Computed values

compound & space group & case & method & remark & volume [Å³ per atom] & measured \\
\hline
ordered In$_{0.2}$Ga$_{0.8}$Sb & Cm & - & r²SCAN & - & 30.1 & - \\
BiSn$_{2}$SbTe$_{5}$ & P1 & - & PET-OMat-S (machine-learned potential) & - & 35.7 & - \\
Pt$_{4}$Ru$_{4}$Mo$_{4}$W$_{3}$Ta & Immm & -3% equibiaxial strain in (001) & GGA-PBEsol & - & 14.3 & - \\
ThTeF$_{2}$ & Pmmn & - & SCAN & - & 19.3 & - \\
LaPt$_{2}$Ga intermetallic & P6$_{3}$/mmc & - & r²SCAN & - & 20.8 & - \\
WNi$_{8}$ intermetallic & I4/mmm & -1.2% uniaxial deformation along [100] & r²SCAN & - & 10.9 & - \\
Al$_{5}$In$_{2}$P$_{5}$As$_{2}$ & R3m & - & GGA-PBEsol & - & 22.5 & - \\
GeSi5 & P3m1 & +2.4% uniaxial strain along [11-20] & PET-MAD-S 1.6 (machine-learned potential) & - & 20.9 & - \\
ordered Zr$_{0.5}$Ti$_{0.5}$NiAuAl & P3m1 & - & GGA-PBEsol & - & 15.6 & - \\
ordered Si$_{0.5}$Ge$_{0.5}$ & I$\bar{4}$ & - & MS2 & - & 21.4 & - \\
AgPS$_{2}$ & P4mm & - & PBEsol+D3(BJ) & - & 17.4 & - \\
La$_{2}$Sc$_{3}$LuO$_{9}$ (lanthanum scandium lutetium oxide) & P3m1 & - & HSE & - & 13.1 & - \\
TbOF & P4/nmm & - & SevenNet-0 (machine-learned potential) & - & 12.2 & - \\
AlB2-type TiB$_{2}$ & P6/mmm & +1.2% uniaxial deformation along [11$\bar{2}$0] & PET-OMat-S (machine-learned potential) & - & 8.6 & unstrained TiB2 (P6/mmm): volume = 8.55 Å³/atom (diffraction) \\
ordered ZnSn$_{0.5}$Ge$_{0.5}$WO$_{6}$ & P$\bar{3}$ & - & PET-MAD-S 1.6 (machine-learned potential) & - & 10.6 & - \\
Co$_{5}$Al$_{4}$Sn intermetallic & P4/mmm & - & HISS & doubtful: the cells may be in different spin or electronic states, so their differences needn't come from the stated change & 11.6 & - \\
SrNiGa$_{3}$ intermetallic & I4mm & - & PET-OMat-S (machine-learned potential) & - & 19.7 & - \\
alpha-N & Pa-3 & - & DFT-LDA & - & 17.2 & - \\
C$_{6}$H$_{6}$N$_{2}$O$_{5}$ & P2$_{1}$/c & pressurized to 1 GPa & CHGNet 0.3.0+D3(BJ) (machine-learned potential) & - & 9.0 & C6H6N2O5 (P21/c) at ambient pressure: volume = 10.14 Å³/atom (150 K, diffraction) \\
PdAgZnGa intermetallic & F$\bar{4}$3m & - & HSE & - & 15.3 & - \\
Ti$_{3}$Sc$_{3}$P$_{2}$As$_{3}$Sb & Cm & - & HSE12s & - & 18.6 & - \\
WCrNi intermetallic & Imma & - & GGA-PBEsol & - & 12.3 & - \\
NbRu$_{2}$In intermetallic & Fm$\bar{3}$m & - & HSE & - & 15.7 & - \\
Ca2Au5Al2 & P4/mmm & - & BLYP & - & 22.4 & - \\